Calculated properties

* intermetallic TiCo<sub>3</sub>CuAl (Amm2): DFT-PBEsol formation energy -0.21 eV atom⁻¹
* indium tin oxide InSnO<sub>3</sub> (P-31m), biaxially strained by -0.8% in the (0001) plane: PET-OMat-S (machine-learned potential) volume per atom 17.7 Å³/atom
* Lu<sub>2</sub>S<sub>2</sub>Te (Immm), constrained to the In<sub>2</sub>S<sub>2</sub>Te lattice: hybrid DFT (HSE06) calculated smallest valence-to-conduction band gap at the same k-point 2.528 eV
* pyrochlore Bi<sub>2</sub>Sn<sub>2</sub>O<sub>7</sub>, -1% strain applied along the [110] axis: DFT-PBEsol median photon energy hν for optical transitions 5.943 eV, strain energy 0.900 meV per atom, uniaxial stress σ (positive in tension) -1.972 GPa
* Fr<sub>2</sub>TeCl<sub>6</sub> (Fm-3m): DFT-PBEsol hole effective mass (harmonic mean over directions) 2.200 m0, G<sub>H</sub> 5.89 GPa, aggregate Young's modulus Y (VRH) 14.96 GPa, C<sub>11</sub> 17.07 GPa, C<sub>12</sub> 7.66 GPa
* intermetallic MnFePtNi<sub>5</sub> (Amm2): PBEsol+DMFT max. long-lived d moment (PM state) 3.612 μB, max. instantaneous d moment 3.762 μB
* gallium chloride GaCl<sub>3</sub> (P-1), pressurized to 2 GPa: rev-vdW-DF2 volume per atom 23.5 Å³/atom; vs measured: GaCl3 (C2/m) at ambient pressure: volume 29.31 Å³/atom (diffraction)
* manganese rhodium phosphide MnRhP (P-62m): hybrid DFT (HSE06) magnetic moment 1.35 μB per atom; vs measured: saturation moment per atom 1.067 μB (single crystal, 2 K, SQUID magnetometry)
* indium telluride In<sub>7</sub>Te<sub>10</sub> (R32): DFT (LDA) calculated bandgap 0.70 eV
* WTiMo2Te8 (Imm2), +2.4% uniaxial strain along [010]: optPBE-vdW density of states within about 0.4 eV of the Fermi energy 0.490 states/eV per atom
* Pd5Cu4 (I4/mmm), -1% biaxial strain in the (100) plane: EAM (force field) strain energy 1.902 meV per atom, mean in-plane stress (negative in compression) -2.233 GPa
* lead silicide PbSi<sub>5</sub> (Fmm2), pressurized to 2 GPa: OFR2 density of states within about 0.4 eV of the Fermi energy 0.104 states/eV per atom
* C<sub>3</sub>H<sub>6</sub>N<sub>6</sub>O<sub>5</sub> (P2<sub>1</sub>/c), pressurized to 6 GPa: rVV10 volume per atom 8.1 Å³/atom; vs measured: C3H6N6O5 (P21/c) at ambient pressure: volume 9.64 Å³/atom (173 K, diffraction)
* nickel copper tin antimonide Ni<sub>4</sub>CuSn<sub>2</sub>Sb (I4/mmm): DFT (r2SCAN) volume per atom 16.4 Å³/atom
* Tl<sub>6</sub>OSe<sub>2</sub> (P-3m1): MACE-MPA-0 (machine-learned potential) (remark: without LO-TO splitting) highest Γ-point phonon frequency 264 cm⁻¹
* calcium lanthanum iron germanide CaLaFe<sub>4</sub>Ge<sub>4</sub> (P4/mmm): DFT-PBEsol magnetic moment 0.22 μB per atom